First-principles data

Formula & Symmetry & System & Functional & Remark & Result & experiment \\
\hline
A15 Cr & - & (001) surface, thickness t = 12.9 Å & HSE06 hybrid DFT & doubtful: it includes the strain energy of another functional's geometry & γ$_{surf}$ 4.11 J/m2 & Cr (bcc, Im-3m): mean surface energy 2.2 J/m² \\
orthorhombic MgSe & Pmmn & - & HSE06 hybrid DFT & - & computed width of the largest electronic gap close to E$_F$ 3.558 eV; computed energy gap between occupied and unoccupied states 3.558 eV & MgSe (zinc blende, F-43m): band gap 4.05 eV (300 K) \\
orthorhombic MnV$_3$Cr$_3$Ru & Pmmm & - & SevenNet-l3i5 (machine-learned potential) & - & mean atomic volume 12.7 A^3/atom & - \\
monoclinic Sc$_3$Ru$_2$Co & C2/m & Mo at the Ru position (Mo$_\text{Ru}$), 1 out of 8 & DFT (PBEsol) & - & substitutional energy 2.05 eV & - \\
rhombohedral Pd$_2$AuSn$_4$ & R$\bar{3}$m & (10$\bar{1}$1) surface, thickness t = 11.2 Å & vdW-DF-cx & - & electronic density of states near the Fermi level (within about 0.2 eV) 0.326 states/eV per atom & - \\
cubic Ti$_6$Ru$_7$Al$_{16}$ & Fm$\bar{3}$m & - & TM & - & electronic density of states near the Fermi level (within about 0.4 eV) 0.745 states/eV per atom & - \\
monoclinic Cu$_2$TeSe$_3$ & Cc & As at the Se position (As$_\text{Se}$) (site 2 of 3), 1 out of 18 & r2SCAN meta-GGA & - & lattice parameter a 6.785 angstrom; unit-cell parameter b 11.49 angstrom; c lattice constant 7.606 angstrom; avg. dopant–NN distance (4 neighbors) 2.435 angstrom; volumetric strain based on volume per atom -0.265 % & - \\
tetragonal PdAuIn$_2$ & P4/mmm & Mn at the Pd position (Mn$_\text{Pd}$), 1 out of 8 & r²SCAN+rVV10 & - & electronic density of states near the Fermi level (within about 0.4 eV) 0.282 states/eV per atom; DOS spin polarization near E$_F$ -10.12 %; total spin moment per cell 3.608 μ_B; maximum local spin moment 3.919 μ_B & - \\
Ba3Sr & P-6m2 & (11-20) surface, 8.6 Å film & PET-OMAD-S (machine-learned potential) & - & γ$_{surf}$ 0.28 J/m2 & - \\
cubic Zr$_6$AuSn & Pm$\bar{3}$ & - & DFT (PBEsol) & - & electronic density of states near the Fermi level (within about 0.4 eV) 0.829 states/eV per atom & - \\
Sn3Ge7Si6 & Cm & Al substituting for Ge (site 2 of 7), 1 in 14 & r²SCAN+SOC & doubtful: it includes the strain energy of another functional's geometry & substitutional energy 0.32 eV & - \\
BaLaMg5Si3 & Imm2 & - & MACE-MPA-0 (machine-learned potential) & - & polycrystalline shear modulus in the Voigt-Reuss-Hill approximation 31.99 GPa; Hill Young's modulus E$_H$ 78.42 GPa; largest normal-mode wavenumber at the simulation cell's Brillouin-zone center 342.6 cm^-1; enthalpy of mixing ΔH$_{mix}$ from the P4mm end members La$_2$Mg$_5$Si$_3$ and Ba$_2$Mg$_5$Si$_3$ 15.92 meV/atom; Voigt-Reuss-Hill Poisson ratio ν$_{VRH}$ 0.226; polycrystalline P-wave velocity 5.225 km/s & - \\
rhombohedral ThNF & R$\bar{3}$m & (10$\bar{1}$0) surface, thickness t = 3.4 Å & HSE06 hybrid DFT & - & computed band gap E$_g$ 2.18 eV & bulk ThNF (R-3m): band gap 3.0 eV (approximate experimental value) \\
hexagonal CrRh$_3$ & P$\bar{6}$m2 & Cu at the Rh position (Cu$_\text{Rh}$) (next to 3 Cr and 9 Rh), 1 out of 27 & r²SCAN-L & doubtful: it includes the strain energy of another functional's geometry & substitutional energy 0.74 eV & - \\
Mg2CdZn5O8 & R3m & neutral Mg-on-Zn antisite (site 2 of 5), 48-atom cell, from the pure elements & DFT (PBEsol) & - & defect formation enthalpy ΔH$_f$ -2.35 eV & - \\
UIr2Ge2 & P4/nmm & (100) surface, 6.2 Å film & HSE06 hybrid DFT & not the ground state; doubtful: it includes the strain energy of another functional's geometry & γ$_{surf}$ 1.77 J/m2 & - \\
CdBr2 & - & sheet & HSE06 hybrid DFT & - & computed width of the largest electronic gap close to E$_F$ 4.534 eV; computed energy gap between occupied and unoccupied states 4.534 eV & - \\
Cs2SnBr4I2 & I4/mmm & (100) surface, 11.9 Å film & HSE06 hybrid DFT & - & mean nearest-neighbor separation 2.952 angstrom; film thickness (nucleus to nucleus) 11.78 angstrom; shortest interatomic contact 2.607 angstrom & - \\
tetragonal PtNi$_4$CuAl$_6$ & P4mm & neutral Ni vacancy (V$_\text{Ni}$) (site 1 of 4), 24-atom supercell, elemental reference states & DFT (PBEsol) & - & defect formation enthalpy ΔH$_f$ 1.24 eV & - \\
ErS & Fm-3m & (110) surface, 9.7 Å film & MACE-MPA-0 (machine-learned potential) & not the ground state & γ$_{surf}$ 0.87 J/m2 & - \\
SrPbSe2 & P4/mmm & - & PET-MAD-S 1.6 (machine-learned potential) & without LO-TO splitting & highest-frequency Γ mode without LO–TO splitting 154 cm^-1 & - \\
tetragonal Hf$_2$As & P4/nmm & - & TPSS & doubtful & electronic density of states near the Fermi level (within about 0.4 eV) 0.545 states/eV per atom & - \\
Mn2GeBr6 & C2/m & - & DFT-LDA & - & maximum local spin moment 4.762 μ_B & - \\
monoclinic WMo$_2$Se$_4$Te$_2$ & Cm & two-dimensional (2D) nanosheet, number of layers: 1 & r²SCAN+D3(BJ) & - & mean nearest-neighbor separation 2.569 angstrom; height difference Δz between the highest and lowest atoms 3.556 angstrom; lattice parameter a 3.384 angstrom; unit-cell parameter b 17.54 angstrom & - \\
trigonal HfCu$_8$In$_3$ & P3m1 & neutral In vacancy (V$_\text{In}$) (next to 12 Cu and 4 In), periodic cell with 36 atoms & TM & - & electronic density of states near the Fermi level (within about 0.4 eV) 0.308 states/eV per atom & - \\
Hf$_2$PtAu & - & (001)-oriented slab, thickness t ≈ 13 Å (ordered-cell indices), Ti substitution at the outermost Hf sites & HSE06 hybrid DFT & - & computed band gap E$_g$ 0.00 eV & - \\
monoclinic OsRuP$_4$ & P2/m & - & PBEsol+DMFT & - & largest local d moment surviving at long times in the paramagnet 0.000 μ_B; largest equal-time local magnetic moment of any d shell 1.402 μ_B & - \\
rhombohedral Na$_2$ZrTeO$_6$ & R$\bar{3}$ & (11$\bar{2}$0) surface, thickness t = 11.1 Å & r2SCAN meta-GGA & - & ionization potential (IP) 6.81 eV & - \\
monoclinic Mn$_2$Cl$_2$BrI & Cm & neutral Mn interstitial (Mn$_\text{i}$), periodic cell with 24 atoms & vdW-DF-cx & doubtful: the moment doesn't fit the electron count, so bands are partly filled on this k-mesh & total spin moment per cell 4.213 μ_B; maximum local spin moment 4.383 μ_B & - \\
orthorhombic BaIrS$_2$ & Cmcm & - & MACE-MPA-0 (machine-learned potential) & - & polycrystalline shear modulus in the Voigt-Reuss-Hill approximation 19.98 GPa; Hill Young's modulus E$_H$ 53.48 GPa; largest normal-mode wavenumber at the simulation cell's Brillouin-zone center 323.7 cm^-1; Voigt-Reuss-Hill Poisson ratio ν$_{VRH}$ 0.338; polycrystalline P-wave velocity 3.505 km/s; S-wave velocity of the polycrystalline material 1.733 km/s & - \\
monoclinic Nb$_6$CS$_7$ & Pm & dopants on mutually distant sites & r2SCAN meta-GGA & doubtful & defect–defect interaction energy (negative if attractive) -0.117 eV & - \\
monoclinic GdTaO$_4$ & P2/c & (010) surface, thickness t = 16.4 Å & SevenNet-0 (machine-learned potential) & - & γ$_{surf}$ 0.62 J/m2 & - \\